Computed values

| Crystal | Symmetry | Case | Method | Remark | Result | lab value |
|---|---|---|---|---|---|---|
| Au4Yb | I4/m | - | r2SCAN+rVV10 | - | largest atomic moment 0.38 μB; magnetisation 0.00 T; size of the spin polarisation at Fermi level 0.00 %; lead of parallel spins over the best other order -19 meV per magnetic atom | - |
| VMgCuO4 | Cmcm | - | DFT (r2SCAN) | - | net moment 0.00 μB per atom | - |
| Mg3SbN | Pm-3m | - | r2SCAN+rVV10 | - | energy of formation -0.78 eV per atom | - |
| Pd5Ag2Sb | I4/mmm | - | DFT (r2SCAN) | - | volume 16.1 Å³ per atom | - |
| GaZnPS | Pmm2 | - | r2SCAN+rVV10 | - | shear modulus 44 GPa; Young's modulus 112 GPa | - |
| In3AsS3 | Cm | (11-2) surface | DFT (r2SCAN) | - | surface energy 0.51 J/m² | - |
| Ca2Zn5Si | Cmcm | (100) surface | DFT (r2SCAN) | - | surface energy 1.08 J/m² | - |
| VCd16Sn15As24P8 | P1 | - | r2SCAN+rVV10 | the magnetic order is undecided | net moment 0.02 μB per atom | - |
| VSiO3 | C2/c | - | r2SCAN+U | - | elongation of the equilibrium shape 1.377; flatness of the equilibrium shape 1.09; share of the equilibrium shape on its main form of face 35 %; mean surface energy of the equilibrium shape 1.39 J/m²; formation energy of a 5 nm particle -2.620 eV per atom | - |
| In4BiTe3 | I4/mmm | - | r2SCAN+rVV10 | - | shear modulus 23 GPa; Young's modulus 61 GPa | - |
| In6Ba4O13 | Iba2 | - | DFT (r2SCAN) | - | volume 15.8 Å³ per atom | volume = 15.51 Å³/atom (diffraction) |
| (001) NbHoGe surface | P4/nmm | - | DFT (r2SCAN) | - | work function 2.30 eV | - |